Compound & Space group & Case & Functional & Remark & Result & measured \\
\hline
SrPd$_2$As$_2$ & I4/mmm, tetragonal & - & GGA-PBE & - & volume 20.4 Å³ per atom & - \\
AgAs₂CuS₂ & Pmn2₁, No. 31 & -2% biaxial strain in the (010) plane & PBE+D3(BJ) & - & calculated band gap 0.00 eV & - \\
SnHgTeSe & - & sheet, -0.75% uniaxial strain in its plane, at right angles to a shortest lattice vector & GGA-PBE & doubtful: the k-mesh, or the interpolation on it, may be too coarse & density of states within about 0.2 eV of the Fermi level 0.412 states/eV per atom & - \\
HfO₆RuSr₂ & I4/m, No. 87 & on the lattice of Sr2TiRuO6 & GGA-PBEsol & doubtful & largest spin moment on one atom 1.009 μB & - \\
face-centered cubic Cu & - & -0.8% biaxial strain in the (001) plane & r²SCAN & - & density of states within about 0.2 eV of the Fermi level 0.290 states/eV per atom; mean Fermi velocity 11.41 10⁵ m/s & - \\
CrAlF$_5$ & Immm, orthorhombic & on the lattice of CrGaF5 & RPBE & - & magnetic moment 0.57 μB per atom & - \\
W$_3$MoS$_4$Se$_4$ & Pm, monoclinic & +0.75% uniaxial strain along [010] & r²SCAN+rVV10 & - & hole mass (harmonic mean over directions) 0.718 m_e & - \\
HgBa$_2$Ca$_2$Mn$_3$O$_8$ & P4/mmm, tetragonal & - & SevenNet-0 (machine-learned potential) & without LO-TO splitting & highest zone-center phonon 477 cm⁻¹ & - \\
W3Ni & Pm-3m & - & GGA-PBEsol & doubtful & bulk modulus 297 GPa & - \\
TiSeTe & - & isolated sheet & MACE-MPA-0 (machine-learned potential) & - & formation energy -0.84 eV per atom & - \\
PtFe$_3$ & P4/mmm, tetragonal & on the lattice of MnFe3 & DFT-LDA & - & density of states within about 0.2 eV of the Fermi level 1.297 states/eV per atom; mean Fermi velocity 2.537 10⁵ m/s; spin polarisation near the Fermi level -33.69 %; largest spin moment on one atom 2.382 μB & unstrained PtFe3 (Pm-3m): ordered moment 2.7 μB (for Fe) \\
ScTaCl8 & P2 & +2% biaxial strain in the (001) plane & r²SCAN+rVV10 & doubtful: it includes the strain energy of another functional's geometry & energy relative to the unstrained cell 3.782 meV/atom & - \\
W$_3$MoS$_8$ & P$\bar{6}$m2, hexagonal & -0.5% uniaxial strain along [1-100] & HSE & - & calculated band gap 1.39 eV & Mo0.25W0.75S2 (alloy, P63/mmc): optical gap 1.9 eV (1 layer, reflectance contrast at room temperature) \\
TaMnB$_4$ & P6$_3$mc, hexagonal & no spin & GGA-PBEsol & - & lattice constant a 2.987 Å; lattice constant c 13.36 Å; density 8.982 g/cm³; mean distance to the nearest neighbour 1.904 Å & - \\
CdMgF$_4$ & Cmmm, orthorhombic & - & PBE+U & - & calculated band gap 4.11 eV & - \\
YSc$_4$GaN$_6$ & Cm, monoclinic & on the lattice of YSc4InN6 & GGA-PBEsol & - & calculated smallest direct gap 0.457 eV & - \\
Co$_6$ZrSiGe$_5$ & P6mm, hexagonal & -1.5% biaxial strain in the (0001) plane & GGA-PBEsol & - & strain normal to the (0001) plane 0.794 % & - \\
ThPd2H2 & P6/mmm & on the lattice of ThNi2H2 & DFT-LDA & - & density of states within about 0.2 eV of the Fermi level 0.353 states/eV per atom & - \\
Ru7Co & Im-3m & - & GGA-PBEsol & doubtful & density of states within about 0.2 eV of the Fermi level 2.246 states/eV per atom & - \\
MgS$_2$ & R$\bar{3}$m, rhombohedral & started as R-3m & r²SCAN & - & formation energy -1.03 eV per atom & - \\
Ge$_2$SbGaTe$_5$ & P3m1, trigonal & -1.6% biaxial strain in the (0001) plane & rev-vdW-DF2 & - & lattice constant a 4.128 Å; lattice constant c 17.06 Å; density 6.430 g/cm³; mean distance to the nearest neighbour 2.911 Å; shortest distance from Te to its first shell of neighbours 2.761 Å; longest distance from Te to its first shell of neighbours 3.170 Å & - \\
ZnF2 & Pbcn & - & GGA-PBE & - & energy relative to the rutile structure 6.10 meV/atom & - \\
Fe2OSe & R-3m & - & DFT-LDA & not the ground state & magnetic moment 1.50 μB per atom & - \\
HfZrNi$_2$Al$_2$ & Amm2, orthorhombic & - & GGA-PBEsol & - & volume 15.4 Å³ per atom & - \\
tausonite (SrTiO$_3$) & - & -3% biaxial strain in the (111) plane, other dimensions held & rigid-ion Morse (force field) & - & lowest optical phonon at the zone centre (negative if imaginary) 178.1 cm⁻¹ & - \\
CrNbS4 & Cmmm & spins alternating (001) planes & r²SCAN & - & density of states within about 0.4 eV of the Fermi level 0.358 states/eV per atom; largest spin moment on one atom 2.544 μB & - \\
Bi$_3$Sb & Cm, monoclinic & +1.5% uniaxial strain along [100] & GGA-PBE & - & lattice constant a 8.542 Å; lattice constant b 4.530 Å; lattice constant c 7.822 Å; density 8.649 g/cm³; mean distance to the nearest neighbour 3.046 Å; shortest distance from Sb to its first shell of neighbours 3.022 Å & - \\
Rb$_2$TiCl$_4$Br$_2$ & Imm2, orthorhombic & - & GGA-PBEsol & without LO-TO splitting & highest zone-center phonon 341 cm⁻¹ & - \\
CdHgZn$_2$Te$_4$ & I$\bar{4}$, tetragonal & +1.5% uniaxial strain along [110] & Stillinger-Weber (force field) & - & volume 31.2 Å³ per atom & - \\
anatase-type ZrO$_2$ & - & - & DFT-LDA & without LO-TO splitting & highest zone-center phonon 632 cm⁻¹ & ZrO2 (monoclinic, P21/c): highest zone-centre phonon 753 cm⁻¹ (powder, Raman spectroscopy) \\
Al$_4$PAs$_3$ & P$\bar{4}$3m, cubic & +2% uniaxial strain along [001] & GGA-PBEsol & - & volume 22.4 Å³ per atom & - \\
HfFeGe & P$\bar{6}$2m, hexagonal & -2% biaxial strain in the (10-10) plane & rev-vdW-DF2 & - & density of states within about 0.2 eV of the Fermi level 0.550 states/eV per atom & - \\